formula & space group & case & functional & result & experiment \\
\hline
chromium(III) fluoride & R$\bar{3}$c, no. 167 & - & PBE & maximum local moment m$_{max}$ 2.33 Bohr magnetons; J$_s$ 0.00 T; energy of the lowest non-ferromagnetic order relative to the ferromagnetic state -16 meV per magnetic atom & ordered moment 3 μB (rhombohedral VF3 type, for Cr, neutron diffraction) \\
FeTiReO$_7$ & R3, no. 146 & - & r2SCAN+U & total magnetic moment per atom 0.0 μ_B/atom & - \\
Ba$_2$IrH$_5$ & I4mm, no. 107 & - & r²SCAN & density ρ 5.98 g/cm^3; energy relative to competing phases 1 meV per atom; cohesive energy (E$_{coh}$) 3.53 eV per atom & - \\
LaPt2Si2 & P4/nmm & - & r²SCAN & modulus of rigidity (G) 48.1 GPa; elastic modulus 130 GPa & - \\
ScVBO4 & Pnma & - & r²SCAN & total magnetic moment per atom 0.0 μ_B/atom & - \\
LiAgI$_2$ & P4/nmm, no. 129 & - & r²SCAN & density ρ 5.42 g/cm^3; energy relative to competing phases 37 meV per atom; cohesive energy (E$_{coh}$) 2.55 eV per atom & - \\
La$_2$MgCoO$_6$ & P2$_1$/c, no. 14 & - & r2SCAN+U & maximum local moment m$_{max}$ 0.97 Bohr magnetons; J$_s$ 0.00 T; energy of the lowest non-ferromagnetic order relative to the ferromagnetic state -1 meV per magnetic atom & - \\
Ta7CoGe2 & Cmc21 & - & PBE & enthalpy of formation -0.2 eV per atom & - \\
murdochite-type Ni6MnO8 & Fm-3m & - & r2SCAN+U & cell volume per atom 10 A^3/atom & volume 9.60 Å³/atom (diffraction) \\
Cr$_3$ZnC & R$\bar{3}$m, no. 166 & - & r²SCAN & cell volume per atom 12 A^3/atom & - \\
BaRu$_2$Ge$_2$ & I4/mmm, no. 139 & - & r²SCAN & cell volume per atom 21 A^3/atom & - \\
PbS & R3 & - & r2SCAN+rVV10 & enthalpy of formation -0.5 eV per atom & PbS (Fm-3m): formation enthalpy -100.4 kJ/mol, or -0.5203 eV/atom (298 K) \\
lithium orthotantalate & P2/c, no. 13 & - & evGW0 & calculated energy band gap 7.6 eV & Li3TaO4 (alloy, Fm-3m): band gap 4.65 eV \\
Zr$_4$C$_3$N & Pm$\bar{3}$m, no. 221 & - & r²SCAN & B$_0$ 241 GPa & - \\
Sm$_5$NiBi$_3$ & P6$_3$/mcm, no. 193 & - & the Hubbard-I limit (on PBEsol, with multiplets scaled to measurement) & valency of the f-element ion within the Hubbard-I approximation 3; VB → f electron transfer energy in the Hubbard-I limit 0.7 eV & - \\
RbInSn$_2$Se$_6$ & P1, no. 1 & - & r2SCAN+rVV10 & total magnetic moment per atom 0.0 μ_B/atom & - \\
KFeF5 & P4/mmm & transition: Néel & r2SCAN+U fit to orders & Weiss temperature θ from a fit to spin-configuration energies -404 K; magnon bandwidth from energy mapping 49 meV; spin-wave velocity v$_{sw}$ from exchange constants fitted to different magnetic orders 28.6 km s⁻¹ & - \\
potassium nitrate & Pccn, no. 56 & - & PBE & enthalpy of formation -1.0 eV per atom & KNO3 (niter, Pnma): formation enthalpy -117.76 kcal/mol (298 K) \\
Hf$_9$Os$_4$Si & P6$_3$/mmc, no. 194 & - & r²SCAN & density ρ 14.81 g/cm^3; energy relative to competing phases 147 meV per atom; cohesive energy (E$_{coh}$) 7.21 eV per atom; density of states at the Fermi energy 0.92 per eV per atom & - \\
NaV$_2$F$_5$ & I4mm, no. 107 & - & r2SCAN+U & total magnetic moment per atom 0.0 μ_B/atom & - \\
Os$_4$Pt$_4$In$_2$P & P4/mmm, no. 123 & - & r²SCAN & B$_0$ 245 GPa & - \\
KWON & R$\bar{3}$m, no. 166 & - & the learned potential PET-MAD, at its own relaxed structure and not DFT's & MLFF-relaxed volume 12.22 A^3/atom; formation energy of the structure optimised solely with a machine-learnt potential -1.168 eV per atom; energy above the convex hull after relaxation with a machine-learned potential alone 177 meV per atom & - \\
lithium manganese phosphate & Pna2$_1$, no. 33 & - & r2SCAN+U & calculated energy band gap 4.3 eV & - \\
Zr$_2$TiO$_3$ & P$\bar{6}$2m, no. 189 & - & r²SCAN & cell volume per atom 12 A^3/atom & - \\